Volume: calculated and measured

CH7N3O4S (P21/c). Calculations give 8.68 Å³/atom with r2SCAN+rVV10. Experiment gives 9.35 Å³/atom (diffraction).

CsRe3S4Br2 (P21/c). Calculations give 26.18 Å³/atom with r2SCAN+rVV10. In the lab it is 26.49 Å³/atom (diffraction).

C8H7NO2 (P21). Calculations give 9.515 Å³/atom with r2SCAN+D4, 9.68 Å³/atom with HSE06+D3 and 9.509 Å³/atom with PET-MAD-S 1.6+D3(BJ) (machine-learned potential). In the lab it is 9.86 Å³/atom (110 K, diffraction).

Al4(PO4)3(OH)3 (C2/c). Calculations give 9.54 Å³/atom with r²SCAN. Experiment gives 9.54 Å³/atom (diffraction).

C12H14Cl2N2O8 (P-1). Calculations give 9.975 Å³/atom with rVV10, 9.332 Å³/atom with SevenNet-l3i5+D3(BJ) (machine-learned potential) and 9.268 Å³/atom with DFT-LDA. Measurements give 10.17 Å³/atom (120 K, diffraction).

delafossite AgCrO2 (R-3m). Calculations give 12.13 Å³/atom with GGA-PBE, 11.73 Å³/atom with GGA-PBEsol and 12.65 Å³/atom with SevenNet-l3i5 (machine-learned potential). Measurements give 11.90 Å³/atom (diffraction).

KEuGeS4 (P21). Calculations give 26.59 Å³/atom with PBE0, 26.42 Å³/atom with r²SCAN and 27.34 Å³/atom with GGA-PBE. Experiment gives 25.33 Å³/atom (167 K, diffraction).

NH4B6PO10(OH)4·H2O (P-1). Calculations give 9.09 Å³/atom with r2SCAN+rVV10. Measurements give 9.69 Å³/atom (295 K, diffraction).